{"formula": "cubic WO3", "case": "under biaxial strain of +1.5% in the (001) plane, other dimensions fixed", "xc": "GW (G0W0@PBEsol)", "calculated bandgap [eV]": 0.94, "measured": "unstrained WO3 (P21/c): band gap 2.7 eV"}
{"formula": "PtNi7Si4", "sg": "P-3m1", "case": "under 5 GPa", "xc": "rev-vdW-DF2", "calculated bandgap [eV]": 0.00}
{"formula": "SnGeSi2O8", "sg": "Cmm2", "case": "uniaxial [100] strain of -3%, laterally clamped", "xc": "HSE06@PBE", "calculated bandgap [eV]": 4.36}
{"formula": "sinoite (Si2N2O)", "case": "uniaxial [010] strain of +2.4%, laterally clamped", "xc": "PBE+D3(BJ)", "calculated bandgap [eV]": 4.79}
{"formula": "SnZn3Ti4O12", "sg": "Im-3", "xc": "HSE06", "calculated bandgap [eV]": 2.28}
{"formula": "4H-SiC", "sg": "P63mc", "case": "under 6 GPa", "xc": "HSE06@PBE", "calculated bandgap [eV]": 3.22, "measured": "SiC (4H, P63mc) at ambient pressure: band gap 3.2 eV (indirect)"}
{"formula": "Be", "sg": "P63/mmc", "case": "under 16 GPa", "xc": "RPBE", "calculated bandgap [eV]": 0.00, "measured": "Be (P63/mmc) at ambient pressure: band gap 0 eV (a metal, no gap)"}
{"formula": "WSeTe", "sg": "P-3m1", "xc": "HSE06@PBE", "calculated bandgap [eV]": 0.96}
{"formula": "Zn2CdO3", "sg": "Cmc21", "case": "+3% biaxial strain in the (001) plane, other dimensions held", "xc": "GLLB-SC", "calculated bandgap [eV]": 1.58}
{"formula": "anti-CdCl2-type Cs2O", "case": "biaxially strained by -2.25% in the (0001) plane", "xc": "revPBE+D3(BJ)", "calculated bandgap [eV]": 1.24, "measured": "Cs2O (R-3m): band gap 2.0 eV (n-type)"}
{"formula": "Ga6P5As", "sg": "Pmm2", "case": "+1.6% biaxial strain in the (100) plane", "xc": "HSE06@PBE", "calculated bandgap [eV]": 1.74}
{"formula": "RbNaH4N2", "sg": "Pm", "case": "under 3 GPa", "xc": "r2SCAN", "calculated bandgap [eV]": 2.38}
{"formula": "NaAgClI", "sg": "R3m", "case": "under 2 GPa", "xc": "PBEsol", "calculated bandgap [eV]": 1.79}
{"formula": "GeBi3SbTe7", "sg": "P3m1", "case": "biaxially strained by -0.75% in the (0001) plane", "xc": "HSE06@PBE", "calculated bandgap [eV]": 0.62}
{"formula": "cubic BaSnO3", "xc": "PW91", "calculated bandgap [eV]": 0.44, "measured": "band gap 2.99 eV (cubic perovskite, single crystal, 297 K, indirect, optical transmission)"}
{"formula": "Ga4PN3", "sg": "P-43m", "xc": "PBE0", "calculated bandgap [eV]": 1.30}
{"formula": "RuCoSi2", "sg": "P21", "case": "-4.5% biaxial strain in the (001) plane", "xc": "PBEsol", "calculated bandgap [eV]": 0.00}
{"formula": "Ba2TiSnO6", "sg": "P4/mmm", "case": "under biaxial strain of -3% in the (110) plane, other dimensions fixed", "xc": "PBE+U", "calculated bandgap [eV]": 2.10}
{"formula": "ordered Ge1.5Si1.5N4", "sg": "Pm", "case": "biaxially strained by -1.5% in the (100) plane", "xc": "HSE06@PBE", "calculated bandgap [eV]": 5.01}
{"formula": "ZnSnPAs", "sg": "I212121", "case": "biaxially strained by -3% in the (001) plane", "xc": "HSE06@PBE", "calculated bandgap [eV]": 0.84}
{"formula": "ordered In0.75Sc0.25N", "sg": "P3m1", "xc": "GW (G0W0@PBE)", "calculated bandgap [eV]": 1.00}
{"formula": "SiO2", "sg": "I41/amd", "case": "uniaxial strain ε = -2.4% along [100]", "xc": "r2SCAN", "calculated bandgap [eV]": 6.83, "measured": "unstrained SiO2 (quartz, P3121): band gap 9.0 eV (approximate)"}
{"formula": "WCr3O8", "sg": "Pm", "xc": "PBEsol", "calculated bandgap [eV]": 0.00}
{"formula": "BiMnS3", "sg": "C2/m", "xc": "LDA", "calculated bandgap [eV]": 0.38}